Calculated properties

Calculations on orthorhombic CaZn2O3 [Pmmn] with vdW-DF3-opt1 yield a computed band gap of 1.75 eV.
With PET-OMAD-S (machine-learned potential), we obtain for monoclinic In4AlN3As2 [Cm] a formation energy of -0.14 eV atom⁻¹.
Calculations on tetragonal CSe2 [P42/mnm] (at p = 0.5 GPa) with r2SCAN+D3(BJ) yield an a of 5.398 Å, a unit cell dimension c of 5.865 Å, a D_calc of 3.302 g/cm^3, an avg. NN distance r_NN of 1.688 Å and an average first-shell bond length around the Se site of 1.688 Å.
With LAK, we obtain for monoclinic Ta2MoGe2Si4 [C2] (at p = 6 GPa) a V/N of 14.5 Å3/atom.
Calculations on tetragonal YInOS2 [P4/nmm] with PBEsol yield a formation energy of -1.90 eV atom⁻¹.
Calculations on rhombohedral Ag4CuCl5 [R3m] with PET-MAD-S 1.6 (machine-learned potential) yield a V/N of 24.6 Å3/atom.
With r2SCAN, we obtain for rhombohedral Li7NbO6 [R3] a directional harmonic mean hole mass ⟨1/m_h*⟩⁻¹ of 1.263 mₑ.
With OFR2, we obtain for rhombohedral Zr12AlGaO2 [R-3] ((0001) plane strained biaxially by +1.5%, remaining dimensions unchanged) an electronic density of states near the Fermi level (within about 0.4 eV) of 0.891 states/eV per atom.
With TM, we obtain for Ti3Nb [Pmmn] an electronic density of states near the Fermi level (within about 0.2 eV) of 1.273 states/eV per atom.
Calculations on YTaN2O [C2/m] with MACE-MPA-0 (machine-learned potential) yield a V/N of 12.7 Å3/atom.
Calculations on tetragonal MnCo3Al2 [P4/mmm] with SevenNet-l3i5 (machine-learned potential) yield a bulk modulus B of 220 GPa.
With PBEsol, we obtain for monoclinic Y4GaAlN6 [C2/m] (at the lattice parameters of Y4GaScN6) a CBM effective mass of 0.32 mₑ.
With PBEsol+DMFT, we obtain for tetragonal BeMn3Te4 [P-4m2] (remark: not the ground state) a maximum PM-phase persistent d-shell moment of 4.808 μ_B and a max. d-shell μ_inst of 4.828 μ_B.
Calculations on Lu3BiO6 [R-3] with PBEsol yield a formation energy of -2.96 eV atom⁻¹.
With r2SCAN, we obtain for C14 Laves phase TaCo2 (+4.5% [11-20] uniaxial strain, lateral dimensions fixed) an avg. NN distance r_NN of 2.499 Å, a shortest Co–neighbor distance in the first coordination shell of 2.371 Å and a maximum first-shell bond length around cobalt of 2.464 Å.
Calculations on triclinic C50H48N6S2 [P-1] with HSE06+D3(BJ) (remark: doubtful) yield a CBM effective mass of 1.99 mₑ.
With EAM (force field), we obtain for tetragonal Pt5Ni4Co [P4/mmm] a V/N of 12.7 Å3/atom.
With PBEsol, we obtain for tetragonal MgAg2Zn [P4/mmm] a formation energy of -0.16 eV atom⁻¹.
With HSE06, we obtain for tetragonal In5GaSe8 [I-4] a computed band gap of 0.00 eV.
Calculations on hexagonal ZrPdSi [P-62m] with PBEsol yield a formation energy of -1.04 eV atom⁻¹.
Calculations on tetragonal FeNi2Al3 [P4/mmm] with PET-OMat-S (machine-learned potential) yield a V/N of 11.9 Å3/atom.
With r2SCAN, we obtain for a sheet of Pb2SSe (strained -0.8% along both in-plane axes) an E_strain of 1.356 meV/atom and an average in-plane stress (tensile positive) of -0.561 N/m.
With rVV10, we obtain for triclinic C16H11N3 [P-1] (at p = 4 GPa) (remark: doubtful: the cell isn't fully relaxed) a V/N of 8.1 Å3/atom. As measured, C16H11N3 (P-1) at ambient pressure has a volume of 9.89 Å³/atom (293 K, diffraction).
Calculations on tetragonal YCo2Sb2 [I4/mmm] with LDA yield a lowest ω_opt(Γ) (< 0 if imaginary) of 66.91 1/cm.